compound & space group & system & lab value & method & result \\
\hline
KNaAl$_2$Se$_4$ & P4/mcc & - & - & r2SCAN+rVV10 & mean atomic volume 24 Å3/atom \\
Cu$_2$TiTe$_3$ & C2/m & - & - & r2SCAN+rVV10 & ΔE$_f$ -0.5 eV atom⁻¹ \\
Ti$_2$SnO$_5$ & P2$_1$/c & - & - & DFT (r2SCAN) & mean atomic volume 13 Å3/atom \\
PbCN2 & P21/m & - & - & r2SCAN+rVV10 & sliding barrier ΔE$_{slide}$ 2.53 meV Å⁻²; interlayer sliding barrier (at the harder gap if there are two) 2.53 meV Å⁻² \\
Hf$_2$(CN$_2$)N$_2$ & P-3m1 & - & - & hybrid DFT (HSE06) & calculated bandgap 3.5 eV \\
Tl$_3$VO$_4$ & Imm2 & - & - & DFT (r2SCAN) & ΔE$_f$ -1.7 eV atom⁻¹ \\
AlSb2S4Cl & C2/m & - & - & r2SCAN, of the electrons alone, at long wavelengths & optical anisotropy Δn 0.439; refractive index n 2.850 \\
BeTiO3 & Amm2 & - & - & DFT (r2SCAN) & d$_h$ 1.7 pC/N; minimum principal piezoelectric strain coefficient for a field along the polar axis -0.7 pC/N; maximum shear piezoelectric coefficient 9.2 pC/N; largest squared coupling factor of the thickness-shear mode 3.1 % \\
NiSi$_2$P$_3$ & P1 & non-spin-polarized & - & DFT (r2SCAN) & ΔE$_f$ -0.3 eV atom⁻¹ \\
CsPdTlAs$_2$ & Cmcm & - & - & r2SCAN+rVV10, from the elastic constants & longitudinal elastic wave velocity of the polycrystalline aggregate 2.32 km s⁻¹; S-wave velocity V$_S$ of the polycrystalline aggregate 1.09 km s⁻¹; θ$_D$ from the elastic constants C$_{ij}$ 117 K \\
RbAgCd$_3$Te$_4$ & Cm & - & - & r2SCAN+rVV10 & magnetic moment per atom 0.0 Bohr magnetons per atom \\
CaTi2S4 & P-1 & - & - & DFT (r2SCAN) & magnetic moment per atom 0.0 Bohr magnetons per atom \\
AgCuS & Cmme & - & AgCuS (room-temperature orthorhombic (beta), Cmc21): band gap 0.9 eV (optical diffuse reflectance) & hybrid DFT (HSE06) & calculated bandgap 1.0 eV \\
pyrite-type GeO$_2$ & - & - & GeO2 (phase not stated): cohesive energy 5.01 eV per atom (heats of formation); GeO2 (tetragonal, P42/mnm): density 6.24 g/cm³ & DFT (r2SCAN) & mass per unit volume 6.72 g cm⁻³; energy relative to the most stable decomposition products 238 meV per atom; cohesive energy per atom 4.77 eV atom⁻¹ \\
GaSbCl & P-3m1 & - & - & r2SCAN+rVV10 & mean atomic volume 31 Å3/atom \\
CaMg$_2$Pd & Cmcm & - & - & DFT (PBEsol) & electrical resistivity at 300 K 10 μΩ-cm \\
NaGaSeS & Ima2 & - & - & r2SCAN, of the electrons alone, at long wavelengths & optical anisotropy Δn 0.310; refractive index n 2.323 \\
Cs$_2$Cu$_3$Se$_3$ & Cm & - & - & r2SCAN+rVV10 & mass per unit volume 5.01 g cm⁻³; energy relative to the most stable decomposition products 85 meV per atom; cohesive energy per atom 3.40 eV atom⁻¹; density of states at the Fermi level 0.27 per eV per atom \\
ScNi$_4$Be$_8$ & I4/mmm & - & - & DFT (r2SCAN) & current spin polarization P (majority minus minority) 0.0 %; ħω_p (minimum over directions) 4.50 eV; max. eigenvalue of the ω$_p$ tensor 6.09 eV; resistivity scaling figure of merit ρ$_0$ × λ 9.1 10⁻¹⁶ Ω m²; resistivity–mean free path product along the most favorable axis 6.8 10⁻¹⁶ Ω m²; ρ$_{0λ}$ along the worst transport axis 10.9 10⁻¹⁶ Ω m² \\
Cs$_2$Na$_2$ZrTe$_4$ & C222 & - & - & r2SCAN+rVV10 & calculated bandgap 2.1 eV \\
ScNbB$_4$ & P6/mmm & - & - & phonons alone in PBEsol, at 300 K & electron λ$_{mfp}$(300 K) 26.0 nm \\
SrCdBiH & P3m1 & - & - & hybrid DFT (HSE06) & calculated bandgap 1.0 eV \\
TeO$_2$ & P2$_1$ & - & TeO2 (P41212): formation enthalpy -78 kcal/mol (298 K) & r2SCAN+rVV10 & ΔE$_f$ -1.1 eV atom⁻¹ \\
Li$_3$VS$_4$ & P-43m & - & - & DFT (r2SCAN) & magnetic moment per atom 0.0 Bohr magnetons per atom \\
Lu$_3$Al$_2$ & P4/mbm & - & - & r2SCAN+rVV10 & magnetic moment per atom 0.0 Bohr magnetons per atom \\
BaGaSnH & P-3m1 & - & - & a fit to the RPA's screening (on r2SCAN's bands) & reciprocal screening length 1.16 Å⁻¹ \\
Hf$_2$TiN$_2$Cl$_2$ & R3m & - & - & r2SCAN+rVV10 & mean atomic volume 15 Å3/atom \\
ScRh$_5$P & P4/mmm & - & - & DFT (r2SCAN) & solar-weighted absorptance of a planar surface 37 %; −ε′/ε″ (450 nm) 0.29; reflectance at 450 nm 63 %; reflectivity difference ΔR between polarisations at λ = 450 nm 4 points \\
ScAl3O6 & C222 & - & - & DFT (r2SCAN) & mean atomic volume 14 Å3/atom \\
KLaRu$_4$P$_4$ & P4/mmm & - & - & r2SCAN with the coupling to phonons & r2SCAN Sommerfeld coefficient 9.32 mJ/(mol K²) \\
Cs2RbSbO3 & P213 & temperature: 300 & - & Boltzmann equation in PET-MAD, on a structure that the potential relaxed and DFT didn't & average lattice thermal conductivity at 300 K from the Boltzmann transport equation with a machine-learned potential 0.53 W m⁻¹ K⁻¹; BTE-calculated κ$_{latt}$ in the direction of easiest heat flow at 300 K (ML interatomic potential) 0.53 W m⁻¹ K⁻¹; lattice thermal conductivity along the least conductive direction at 300 K (BTE, machine-learned potential) 0.53 W m⁻¹ K⁻¹; max-to-min anisotropy ratio of the phonon thermal conductivity at 300 K from BTE calculations with a machine-learned force field 1.00; average isotopically pure lattice thermal conductivity at 300 K (BTE, machine-learning potential) 0.53 W m⁻¹ K⁻¹; mean frequency-normalised phonon linewidth at 300 K from MLIP-based Boltzmann transport 6.9 % \\
Cs$_2$PbI$_2$Br$_2$ & I4/mmm & - & - & hybrid DFT (HSE06) & calculated minimum direct band gap 2.66 eV; bandgap calculated with spin–orbit coupling (SOC) 1.79 eV \\